First-principles data

Within DFT-PBE, YAuGe [P63mc] (remark: doubtful) is found to have a mean density of states in a window of roughly ±0.2 eV centred on E_F of 0.148 states/eV per atom.
ZrVGe2 [P4/mmm] was studied in DFT-PBEsol, where its mean density of states in a window of roughly ±0.2 eV centred on E_F equals 0.812 states/eV per atom, its Fermi-surface average of v_F equals 2.535 10⁵ m/s, its spin polarisation in the vicinity of the Fermi level equals 28.19 %, its shear modulus (VRH average) equals 33.53 GPa, its Young's modulus (Voigt–Reuss–Hill average) equals 91.76 GPa and its elastic stiffness constant C11 equals 161.9 GPa.
L12 ZrIr3 [Pm-3m] was studied in LDA+SOC, where its mean density of states in a window of roughly ±0.2 eV centred on E_F equals 0.696 states/eV per atom and its Fermi-surface average of v_F equals 4.986 10⁵ m/s.
L12 ZrAl3 [Pm-3m] was studied in optB88-vdW, where its mean density of states in a window of roughly ±0.2 eV centred on E_F equals 0.459 states/eV per atom and its Fermi-surface average of v_F equals 6.955 10⁵ m/s.
AgCu2Al [P-6m2] was studied in DFT-PBE, where its mean density of states in a window of roughly ±0.2 eV centred on E_F equals 0.360 states/eV per atom and its Fermi-surface average of v_F equals 9.307 10⁵ m/s.
Within DFT-PBEsol, Ti2CN [R-3m] is found to have a mean density of states in a window of roughly ±0.2 eV centred on E_F of 0.323 states/eV per atom, a Fermi-surface average of v_F of 6.118 10⁵ m/s, a direction-averaged ω_p of 6.246 eV, an intraband plasma energy for polarisation parallel to the basal plane of 6.297 eV, an intraband plasma frequency ω_p (E ∥ c) of 6.141 eV and an orientation-averaged ρλ product of 8.600 10⁻¹⁶ Ω m².
Within DFT-PBE, VNbCN [P3m1] (cell parameters taken from HfNbCN) is found to have a mean density of states in a window of roughly ±0.2 eV centred on E_F of 0.694 states/eV per atom and a Fermi-surface average of v_F of 2.879 10⁵ m/s.
Within DFT-PBEsol, HfOs [Pm-3m] is found to have a mean density of states in a window of roughly ±0.2 eV centred on E_F of 0.144 states/eV per atom, a shear modulus (VRH average) of 126.8 GPa, a Young's modulus (Voigt–Reuss–Hill average) of 324.6 GPa, an elastic stiffness constant C11 of 444.3 GPa, an elastic stiffness constant C12 of 146.2 GPa and an elastic stiffness constant C44 of 113.8 GPa.
Within DFT-r2SCAN, B1 niobium carbide is found to have a mean density of states in a window of roughly ±0.2 eV centred on E_F of 0.351 states/eV per atom and a Fermi-surface average of v_F of 8.425 10⁵ m/s.
Within DFT-PBEsol, Nb2BAs [P63/mmc] is found to have a mean density of states in a window of roughly ±0.2 eV centred on E_F of 0.292 states/eV per atom, a shear modulus (VRH average) of 132.1 GPa, a Young's modulus (Voigt–Reuss–Hill average) of 326.3 GPa, an elastic stiffness constant C11 of 323.5 GPa, an elastic stiffness constant C12 of 124.0 GPa and an elastic stiffness constant C13 of 147.4 GPa.
sodium (Na) [C2/m] was studied in DFT-r2SCAN, where its mean density of states in a window of roughly ±0.2 eV centred on E_F equals 0.458 states/eV per atom, its Fermi-surface average of v_F equals 10.46 10⁵ m/s, its direction-averaged ω_p equals 6.098 eV, its orientation-averaged ρλ product equals 14.33 10⁻¹⁶ Ω m² and its energy relative to the body-centred cubic (bcc) structure equals -2.31 meV per atom. In experiments on Na (bcc, Im-3m), the plasma energy is 5.71 eV (optical).
NaNSe3 [R-3c] was studied in DFT-PBEsol, where its mean density of states in a window of roughly ±0.2 eV centred on E_F equals 0.715 states/eV per atom.
MoAlB MAB phase [Cmcm] was studied in TPSS, where its mean density of states in a window of roughly ±0.2 eV centred on E_F equals 0.230 states/eV per atom.
rocksalt scandium antimonide was studied in WC, where its mean density of states in a window of roughly ±0.2 eV centred on E_F equals 0.182 states/eV per atom, its Fermi-surface average of v_F equals 6.971 10⁵ m/s, its direction-averaged ω_p equals 3.033 eV and its orientation-averaged ρλ product equals 37.64 10⁻¹⁶ Ω m².
Mo3Al [Pm-3m] (cell parameters taken from Mo3Ni) was studied in vdW-DF2, where its mean density of states in a window of roughly ±0.2 eV centred on E_F equals 0.820 states/eV per atom and its Fermi-surface average of v_F equals 4.273 10⁵ m/s.
delafossite PtCoO2 ((0001)-plane biaxial strain: +3%) was studied in PBE+U (remark: doubtful), where its mean density of states in a window of roughly ±0.2 eV centred on E_F equals 0.121 states/eV per atom.
Ir3Ag [P4/mmm] was studied in DFT (LDA), where its mean density of states in a window of roughly ±0.2 eV centred on E_F equals 0.720 states/eV per atom and its Fermi-surface average of v_F equals 5.343 10⁵ m/s.
fcc iridium ([001] axis strained uniaxially by +2.4%) was studied in DFT-PBEsol, where its mean density of states in a window of roughly ±0.2 eV centred on E_F equals 0.914 states/eV per atom, its Fermi-surface average of v_F equals 7.913 10⁵ m/s, its direction-averaged ω_p equals 10.58 eV, its intraband plasma energy for polarisation parallel to the basal plane equals 10.53 eV, its intraband plasma frequency ω_p (E ∥ c) equals 10.70 eV and its orientation-averaged ρλ product equals 3.716 10⁻¹⁶ Ω m². In experiments on Ir (Fm-3m), the product of resistivity and mean free path is 3.8 10⁻¹⁶ Ω m² (film, 295 K, by Fuchs' model, Fuchs-Sondheimer fit of resistivity against thickness).
Within PW91, AgSb [P3m1] (remark: doubtful) is found to have a mean density of states in a window of roughly ±0.2 eV centred on E_F of 0.372 states/eV per atom and a Fermi-surface average of v_F of 9.200 10⁵ m/s.
antiperovskite MgCNi3 ((001)-plane biaxial strain: -3%) was studied in DFT-PBEsol, where its mean density of states in a window of roughly ±0.2 eV centred on E_F equals 0.818 states/eV per atom, its direction-averaged ω_p equals 3.483 eV, its intraband plasma energy for polarisation parallel to the basal plane equals 3.487 eV, its intraband plasma frequency ω_p (E ∥ c) equals 3.476 eV, its orientation-averaged ρλ product equals 10.61 10⁻¹⁶ Ω m² and its resistivity–mean free path product in the basal plane equals 10.71 10⁻¹⁶ Ω m². Experimentally, unstrained MgCNi3 (Pm-3m) has a plasma energy of 2.11 eV (polycrystal, 300 K, Drude-Lorentz fit to infrared conductivity).
WC-type molybdenum monocarbide ([11-20] axis strained uniaxially by +0.75%) was studied in DFT-PBEsol, where its mean density of states in a window of roughly ±0.2 eV centred on E_F equals 0.210 states/eV per atom, its Fermi-surface average of v_F equals 5.744 10⁵ m/s, its direction-averaged ω_p equals 4.267 eV, its orientation-averaged ρλ product equals 16.25 10⁻¹⁶ Ω m², its E_strain equals 1.020 meV per atom and its uniaxial stress (tension positive) equals 4.122 GPa.
Ta3Al [P63/mmc] was studied in DFT-PBE, where its mean density of states in a window of roughly ±0.2 eV centred on E_F equals 1.338 states/eV per atom.
Within DFT-PBE, Al2Sn [Fm-3m] (remark: doubtful) is found to have a mean density of states in a window of roughly ±0.2 eV centred on E_F of 0.243 states/eV per atom.
TaCoNiAl [P4mm] (cell parameters taken from TaRuNiAl) was studied in DFT-r2SCAN, where its mean density of states in a window of roughly ±0.2 eV centred on E_F equals 0.451 states/eV per atom, its Fermi-surface average of v_F equals 4.491 10⁵ m/s, its spin polarisation in the vicinity of the Fermi level equals 17.34 % and its maximum spin magnetic moment on a single atom equals 1.539 μ_B.
face-centered cubic titanium was studied in DFT (LDA), where its mean density of states in a window of roughly ±0.2 eV centred on E_F equals 1.651 states/eV per atom, its Fermi-surface average of v_F equals 3.638 10⁵ m/s, its direction-averaged ω_p equals 6.110 eV and its orientation-averaged ρλ product equals 5.147 10⁻¹⁶ Ω m². Measurements on Ti (P63/mmc) find a plasma energy of 2.52 eV (Drude fit by eye to infrared optical constants).
Within DFT-PBE, Hf2CO [P-3m1] (cell parameters taken from Hf2CN) is found to have a mean density of states in a window of roughly ±0.2 eV centred on E_F of 0.245 states/eV per atom and a Fermi-surface average of v_F of 3.925 10⁵ m/s.
Within DFT-PBE, Hg2S [Pn-3m] (remark: doubtful) is found to have a mean density of states in a window of roughly ±0.2 eV centred on E_F of 0.716 states/eV per atom.
Within DFT-PBEsol, NiSb [P63/mmc] (on the lattice of NiAs) is found to have a mean density of states in a window of roughly ±0.2 eV centred on E_F of 0.290 states/eV per atom, a shear modulus (VRH average) of 87.26 GPa, a Young's modulus (Voigt–Reuss–Hill average) of 239.2 GPa, an elastic stiffness constant C11 of 400.6 GPa, an elastic stiffness constant C12 of 310.4 GPa and an elastic stiffness constant C13 of 244.2 GPa.
RhNiAl2 [P4/mmm] was studied in DFT-r2SCAN, where its mean density of states in a window of roughly ±0.2 eV centred on E_F equals 0.408 states/eV per atom, its Fermi-surface average of v_F equals 4.697 10⁵ m/s, its shear modulus (VRH average) equals 90.38 GPa, its Young's modulus (Voigt–Reuss–Hill average) equals 234.6 GPa, its elastic stiffness constant C11 equals 274.6 GPa and its elastic stiffness constant C12 equals 146.6 GPa.
Within WC, B1 lutetium monosulfide ((001)-plane biaxial strain: +1.5%) is found to have a mean density of states in a window of roughly ±0.2 eV centred on E_F of 0.408 states/eV per atom, a Fermi-surface average of v_F of 9.506 10⁵ m/s, an E_strain of 7.915 meV per atom and an average of the two in-plane principal stresses (tension taken as positive) of 4.198 GPa.
Within DFT (LDA), Co2ZrSi2 [I4/mmm] is found to have a mean density of states in a window of roughly ±0.2 eV centred on E_F of 0.510 states/eV per atom.
Within DFT (LDA), Ti2YN [P63/mmc] is found to have a mean density of states in a window of roughly ±0.2 eV centred on E_F of 1.069 states/eV per atom.